We ran MS2 on cesium chloride (CsCl) [Pm-3m] (-3% biaxial strain in the (110) plane) and found that its lowest optical phonon at the zone centre (negative if imaginary) is 85.60 cm⁻¹.

We ran PET-MAD-S 1.6 (machine-learned potential) on kyanite (Al2SiO5) (+2% uniaxial strain along [001]) and found that its volume is 9.3 Å³ per atom. Experimentally, unstrained Al2SiO5 (P-1) has a volume of 9.17 Å³/atom (diffraction).

When beta-Sn3N4 (-2% biaxial strain in the (0001) plane) is calculated with revPBE+D3(BJ), the energy relative to the unstrained cell is 8.422 meV/atom and the mean in-plane stress, positive in tension is -4.043 GPa.

We ran RPBE on intermetallic YRu4Al8 [I4/mmm] (remark: doubtful: it includes the strain energy of another functional's geometry) and found that its formation energy is -0.54 eV per atom.

When Na3As-type Na3Sb (on the lattice of Na3Bi) is calculated with PET-OMat-S (machine-learned potential), the lowest optical phonon at the zone centre (negative if imaginary) is 39.57 cm⁻¹.

We ran revPBE on Ba3O2Se [I4/mmm] and found that its computed band gap is 1.77 eV.

When Sn [Pm-3m] (at 8 GPa) is calculated with GFN1-xTB (tight binding), the volume is 22.5 Å³ per atom. When Sn (I41/amd) at ambient pressure is measured, the volume is 27.06 Å³/atom (298 K, diffraction).

When ferroelectric LiTaO3 [R3c] (+1.2% biaxial strain in the (0001) plane) is calculated with PBE, the volume is 11.0 Å³ per atom. As measured, unstrained LiTaO3 (R3c) has a volume of 10.56 Å³/atom (diffraction).